PBE run on ordered Ta0.5Nb0.5As0.5P0.5 (space group Imm2, No. 44) finished: lattice constant a = 3.374 Å, lattice constant b = 3.433 Å, lattice constant c = 11.59 Å
PBE run on ZnTlAlO4 (space group R3m) finished: lattice constant a = 3.359 Å, density = 7.010 g/cm³, mean distance to the nearest neighbour = 1.980 Å, mean distance from Al to its 5 nearest neighbours = 1.918 Å
PBE run on NaAlAsI (space group Fmmm, No. 69) finished: lattice constant a = 6.911 Å, lattice constant b = 11.09 Å, lattice constant c = 11.72 Å, density = 3.725 g/cm³, mean distance to the nearest neighbour = 2.771 Å, shortest distance between two atoms = 2.438 Å
PBE run on tetragonal SrHfO3 (space group I4/mcm, No. 140), Ni(Hf) defect, sublattice concentration 1/8 finished: lattice constant a = 5.744 Å, lattice constant c = 8.271 Å, mean distance from the doped site to its 6 nearest neighbours = 1.969 Å, change in volume per atom = -2.440 %
PBEsol run on ordered InP0.5As0.5 (space group P-4m2, No. 115) finished: lattice constant a = 4.232 Å, lattice constant c = 5.980 Å
PBE+D3(BJ) run on Sb2Te3 (space group Pnma, No. 62) finished: lattice constant a = 12.49 Å, lattice constant b = 4.218 Å, lattice constant c = 12.02 Å
PBEsol run on Ge5Si2C (space group P3m1, No. 156), In(Ge) defect (site 4 of 5), 20% In-doped finished: lattice constant a = 3.757 Å, lattice constant c = 13.22 Å, mean distance from the doped site to its nearest neighbour = 2.188 Å, change in volume per atom = 4.056 %
PBEsol run on GeBi2S2Te2, As(S) defect (6-fold site) in a sheet, sublattice concentration 1/8 finished: lattice constant a = 4.081 Å, height between the outermost atoms = 10.48 Å, mean distance from the doped site to its 6 nearest neighbours = 2.962 Å, change in area per atom = -0.473 %
r²SCAN run on half-Heusler YPtSb finished: lattice constant a = 6.585 Å; vs measured: a = 6.538 Å (MgAgAs type)
LDA run on PbSnS2 (space group Pmm2, No. 25) finished: lattice constant a = 4.077 Å, lattice constant b = 5.779 Å, lattice constant c = 4.104 Å, density = 6.697 g/cm³, mean distance to the nearest neighbour = 2.823 Å, mean distance from S to its 6 nearest neighbours = 2.893 Å; vs measured: PbSnS2 (teallite, Pnma): density 6.36 g/cm³ (measured specific gravity)
PBEsol run on cubic SrTiO3 finished: lattice constant a = 3.892 Å; vs measured: a = 3.904 Å (neutron powder diffraction)
PBEsol run on CoNiB (space group Fmmm, No. 69) finished: lattice constant a = 4.152 Å, lattice constant b = 6.935 Å, lattice constant c = 6.987 Å, density = 8.480 g/cm³, mean distance to the nearest neighbour = 2.097 Å, shortest distance between two atoms = 2.076 Å
PBE+D3(BJ) run on ordered W0.25Mo0.75S0.5Se1.5 (space group P3m1, No. 156) finished: lattice constant a = 3.244 Å, lattice constant c = 25.19 Å
PBEsol run on CaCO, thin (100)-oriented layer, with a thickness of about 9 Å finished: lattice constant a = 3.616 Å, lattice constant b = 6.054 Å, mean distance to the nearest neighbour = 1.645 Å, height between the outermost atoms = 7.540 Å
PBEsol run on Rb2LiInCl6 (space group Fm-3m) finished: lattice constant a = 10.09 Å, density = 3.270 g/cm³, mean distance to the nearest neighbour = 2.724 Å, mean distance from Rb to its 12 nearest neighbours = 3.567 Å
r²SCAN run on In2AsSb (space group P3m1), Sn substituting for Sb (site 1 of 3), 1 in 9 finished: lattice constant a = 4.465 Å, lattice constant c = 22.11 Å, mean distance from the doped site to its 4 nearest neighbours = 2.767 Å, change in volume per atom = -0.049 %
PBEsol run on FeCoB (space group Fmmm, No. 69), Mn(Fe) defect, sublattice concentration 1/12 finished: lattice constant a = 4.124 Å, lattice constant b = 6.937 Å, lattice constant c = 7.138 Å, mean distance from the doped site to its 15 nearest neighbours = 2.442 Å, change in volume per atom = -0.140 %
r²SCAN run on Ca3SnSe4 (space group Pmmm, No. 47) finished: lattice constant a = 4.216 Å, lattice constant b = 5.977 Å, lattice constant c = 8.467 Å
PBE run on ScGa2AlO6 (space group R3, No. 146) finished: lattice constant a = 5.066 Å, lattice constant c = 13.70 Å, density = 5.030 g/cm³, mean distance to the nearest neighbour = 1.937 Å, mean distance from Ga to its 6 nearest neighbours = 2.035 Å
PBEsol run on Ga3PAs2 (space group Imm2, No. 44) finished: lattice constant a = 3.948 Å, lattice constant b = 11.84 Å, lattice constant c = 5.584 Å, density = 4.961 g/cm³, mean distance to the nearest neighbour = 2.387 Å, mean distance from Ga to its 4 nearest neighbours = 2.418 Å
r²SCAN run on CuAu-ordered GaP0.5As0.5, Sb(As) defect, sublattice concentration 1/8 finished: lattice constant a = 3.949 Å, lattice constant c = 5.591 Å, mean distance from the doped site to its 4 nearest neighbours = 2.573 Å, change in volume per atom = 1.581 %
LDA run on ordered Mg0.5Zn0.5O (space group P-4m2, No. 115), Ag(Mg) defect, sublattice concentration 1/8 finished: lattice constant a = 3.254 Å, lattice constant c = 4.386 Å, mean distance from the doped site to its 4 nearest neighbours = 2.158 Å, change in volume per atom = 1.405 %
PBEsol run on Bh CoPt (space group P-6m2) finished: lattice constant a = 2.680 Å, lattice constant c = 4.210 Å, density = 16.11 g/cm³, mean distance to the nearest neighbour = 2.612 Å, shortest distance between two atoms = 2.612 Å; vs measured: CoPt (P4/mmm): density 15.5 g/cm³
PBEsol run on Ga3P2Sb (space group P3m1, No. 156), Zn(Ga) defect (next to 4 P), 16.7% Zn-doped finished: lattice constant a = 3.942 Å, lattice constant c = 10.02 Å, mean distance from the doped site to its 4 nearest neighbours = 2.374 Å, change in volume per atom = -1.244 %
PBE run on CdZn2O3 (space group P3m1, No. 156), Ga(Zn) defect (site 1 of 2), sublattice concentration 1/8 finished: lattice constant a = 3.360 Å, lattice constant c = 8.488 Å, mean distance from the doped site to its 4 nearest neighbours = 1.919 Å, change in volume per atom = 0.033 %
PBEsol run on In3PAsSb (space group P3m1, No. 156) finished: lattice constant a = 4.355 Å, lattice constant c = 10.71 Å, density = 5.402 g/cm³, mean distance to the nearest neighbour = 2.626 Å, shortest distance between two atoms = 2.543 Å
r²SCAN run on CaCuP (space group P63/mmc, No. 194), Au(Cu) defect, sublattice concentration 1/8 finished: lattice constant a = 4.043 Å, lattice constant c = 7.906 Å, mean distance from the doped site to its 3 nearest neighbours = 2.445 Å, change in volume per atom = 1.816 %
PBEsol run on Li3TlTe3 (space group Pm-3m) finished: lattice constant a = 5.929 Å, density = 4.845 g/cm³, mean distance to the nearest neighbour = 2.964 Å, mean distance from Te to its 6 nearest neighbours = 2.964 Å
PBEsol run on YAlO3 (space group R-3c, No. 167) finished: lattice constant a = 5.257 Å, lattice constant c = 12.60 Å, density = 5.417 g/cm³, mean distance to the nearest neighbour = 1.956 Å, mean distance from Al to its 6 nearest neighbours = 1.888 Å; vs measured: YAlO3 (perovskite, Pnma): density 5.37 g/cm³ (single crystal)
PBEsol run on bcc Au finished: lattice constant a = 3.262 Å, mean distance to the nearest neighbour = 2.825 Å, mean distance from Au to its 8 nearest neighbours = 2.825 Å
PBEsol run on Na4MnN2S (space group P4/mmm) finished: lattice constant a = 3.693 Å, lattice constant c = 8.875 Å
PBE+D3(BJ) run on Sb2O5 (space group Cmcm, No. 63), N(O) defect (site 3 of 3), sublattice concentration 1/30 finished: lattice constant a = 4.003 Å, lattice constant b = 10.16 Å, lattice constant c = 9.749 Å, mean distance from the doped site to its 3 nearest neighbours = 2.107 Å, change in volume per atom = 0.418 %